DFT results

Q: What does r²SCAN give for a (11-20)-oriented surface of Bi2K6O (R-3)?
A: The adsorption energy of whole H2 in r2SCAN is -0.06 eV.

Q: What does r²SCAN give for GaAsO4 (P2/c)?
A: The shear modulus is 23 GPa and the Young's modulus is 56 GPa.

Task: estimate the DD-RSH-CAM with spin-orbit coupling result for Lu3Ba4NaH6O6 (P2_1/c).
Answer: theoretical excess of the least direct gap over the band gap by DD-RSH-CAM 0.19 eV

Q: What does r²SCAN give for a (110)-oriented surface of CrAlBeO4 (P4_122)?
A: The ionization potential is 5.31 eV.

Task: estimate the HSE06 with spin-orbit coupling result for ZnMgCu2Na2Te4 (Pm).
Answer: theoretical band gap 1.60 eV

Q: What does r2SCAN+rVV10 give for MgBr4Cl5 (P1)?
A: The magnetic moment is 0.00 μB/atom.

Q: What does HSEsol give for Au2ZnO4 (C2/m)?
A: The theoretical band gap is 2.57 eV.

Q: What does r²SCAN give for the (101) surface of Rb2PdGeO4 (P21)?
A: The surface energy is 0.52 J/m2.

Task: estimate the r²SCAN result for MnFe2Si (P4_2/mmc).
Answer: volume 11.7 Å³/atom
In experiments on MnFe2Si (Fm-3m), the volume is 10.92 Å³/atom (diffraction).

Q: What does r2SCAN+U+rVV10 give for a (010)-oriented surface of FeO4N (Pna2_1)?
A: The ionization potential is 7.74 eV.

Q: What does HSEsol give for Pd3PbO4 (Imma)?
A: The magnetic moment is 0.00 μB/atom.

Q: What does HSE06 give for Hg36O38 (P1)?
A: The magnetic moment is 0.00 μB/atom.